DFT results

| Compound | Symmetry | System | observed | Method | Computed energy gap [eV] |
|---|---|---|---|---|---|
| TaPt2 | Immm, no. 71 | - | - | HSE06 | 0.00 |
| Cu2Sc2SeSTe2 | C2, no. 5 | with the lattice vectors of Cu2Ga2SeSTe2 | - | HISS | 1.60 |
| CuGePSe | R3m, no. 160 | - | - | HSE12s | 0.00 |
| HgZn3SeTe3 | R3m, no. 160 | external pressure of 2 GPa | - | GW (G₀W₀@r²SCAN) | 0.79 |
| Mg2HfTiO6 | R3 | -1.5% uniaxial strain along [0001] | - | HSE06 | 5.42 |
| Ba2LaBiO6 | C2/m | -4.5% uniaxial strain along [010] | unstrained Ba2LaBiO6 (monoclinic double perovskite, C2/m): optical gap 1.77 eV (powder, diffuse reflectance) | HSE06 | 3.66 |
| ScIr2RhB2 | Cmmm, no. 65 | - | - | r2SCAN | 0.00 |
| CuAuAl2O4 | P-6m2 | 1 + 1 superlattice | - | PBEsol+D3 | 1.04 |
| LaGa2Ge2 | P-3m1 | - | - | HSE06 | 0.00 |
| CaAlSi | Cmcm, no. 63 | - | CaAlSi (phase not stated): band gap 0 eV (a metal, no gap) | revTPSS | 0.00 |
| Cd4SSe2Te | P-4m2, no. 115 | external pressure of 4 GPa | - | B1WC | 1.41 |
| GeSb2S4 | R-3m | -1% biaxial strain in the (0001) plane | - | HSE06 | 0.77 |
| LaOH | F-43m | - | - | HSE12 | 5.19 |
| Mo4Rh3Pt | Fmm2, no. 42 | - | - | LDA | 0.00 |
| Rb2TeO2F4 | I4/m, no. 87 | -2.4% uniaxial deformation along [001], cell otherwise fixed | - | HSE12 | 5.84 |
| YNbS4 | P2/c, no. 13 | with the lattice vectors of LaNbS4 | - | HSE06 | 1.59 |
| LuYRu2Si2 | P4mm, no. 99 | - | - | r2SCAN | 0.00 |
| CaTe | P63/mmc, no. 194 | +1.5% uniaxial deformation along [1-100], cell otherwise fixed | unstrained CaTe (Fm-3m): optical gap 4.1 eV | HSE06 | 2.47 |
| AlTe | R-3m, no. 166 | initial symmetry C2/m | - | r²SCAN50 | 3.56 |
| SnIn4Te7 | P-3m1, no. 164 | with the lattice vectors of SnSb4Te7 | - | rVV10 | 0.00 |
| CaCuSb | P63/mmc, no. 194 | - | - | r²SCAN+D3(BJ) | 0.00 |
| hexagonal LiIO3 | - | - | band gap 4.0 eV (room-temperature experimental gap) | HSE06 | 5.25 |
| SnGe3S4 | Pm, no. 6 | biaxially strained by +1.2% in the (001) plane | Ge0.75Sn0.25S (Pnma): band gap 1.4 eV (nanostructure, diffuse reflectance) | HSE06 | 1.65 |
| Ge4Sn2SeTe5 | P3m1, no. 156 | - | - | HSE06 | 0.64 |